Cu2GeS3 (Cmc21, no. 36), (110) facet, thickness t = 11.1 Å
functional: HISS
calculated band gap E_g: 2.46 eV
observed: bulk Cu2GeS3 (Cc): band gap 1.59 eV (exciton photoluminescence)

Fe3RuAl12 (Amm2)
functional: HSE06
calculated band gap E_g: 0.51 eV

Ti2TeSe6 (C2/m, no. 12), two-dimensional crystal, 3-layer slab
functional: LDA
remark: doubtful: the gap is so narrow that the bands may be crossed or inverted
calculated band gap E_g: 0.07 eV

PbCdBr2I2 (C2/m, no. 12), two-dimensional crystal, 4-layer slab
functional: r2SCAN+rVV10
calculated band gap E_g: 2.95 eV

CoNi2CuPt (C2, no. 5)
functional: GGA-PBEsol
calculated band gap E_g: 0.00 eV

TaRh3 (P63/mmc, no. 194), (0001) facet, thickness t = 4.4 Å
functional: GGA-PBEsol
calculated band gap E_g: 0.00 eV

rock salt SrPo
functional: RS-DDH
calculated band gap E_g: 2.47 eV

ScTi2Fe3 (P4/mmm, no. 123)
functional: HSE06
calculated band gap E_g: 0.00 eV

Sr4Mg3Al (P4/mmm, no. 123), (110) facet, thickness t = 5.7 Å
functional: GGA-PBEsol
calculated band gap E_g: 0.00 eV

ordered Cs0.5K0.5CaBi (P4mm, no. 99)
functional: MS2
calculated band gap E_g: 1.10 eV

Mg4IrCu (P4/mmm)
functional: r²SCAN
calculated band gap E_g: 0.00 eV

BeCdSn2P4 (I-4, no. 82)
functional: HSE06
calculated band gap E_g: 1.65 eV

SrPtCuAl5 (Imm2), (010) surface, 18.2 Å film
functional: r²SCAN
calculated band gap E_g: 0.00 eV

FePtCo2Mn8 (Pm)
functional: HSE06
remark: doubtful: the cell isn't fully relaxed
calculated band gap E_g: 0.00 eV

ordered Ba0.25Sr0.75O2 (Immm, no. 71)
functional: HSE06
calculated band gap E_g: 4.35 eV

RhGe4 (P3121, no. 152), (10-10) facet, thickness t = 14.3 Å
functional: HSE06
calculated band gap E_g: 0.00 eV
observed: bulk RhGe4 (hexagonal, P3121): band gap 0 eV (a metal, no gap)

Y3ScIr4 (P4/mmm, no. 123), (110) facet, thickness t = 9.3 Å
functional: r²SCAN
calculated band gap E_g: 0.00 eV

TaRh8 (I4/mmm, no. 139), (110) facet, thickness t = 11.4 Å
functional: r²SCAN
calculated band gap E_g: 0.00 eV

AgCdInSe3 (Cm, no. 8), (010) facet, thickness t = 10.7 Å
functional: HSE06
calculated band gap E_g: 1.81 eV

ZrTiSn (P4/nmm, no. 129), (001) facet, thickness t = 7.7 Å
functional: HSE06
calculated band gap E_g: 0.00 eV

Ti5ZnSb2 (I4/mcm, no. 140), (101) facet, thickness t = 6.9 Å
functional: GGA-PBEsol
calculated band gap E_g: 0.00 eV

Ta4SiSe8 (F-43m, no. 216), (001) facet, thickness t = 5.2 Å
functional: HSE06
calculated band gap E_g: 0.00 eV

MoReS4 (Pm, no. 6), two-dimensional crystal, 1L
functional: HSE06+D3(BJ)
calculated band gap E_g: 0.98 eV

TiB (Cmcm), (100) surface, 8.1 Å film
functional: r²SCAN
calculated band gap E_g: 0.00 eV
observed: bulk TiB (Pnma): band gap 0 eV (a metal, no gap)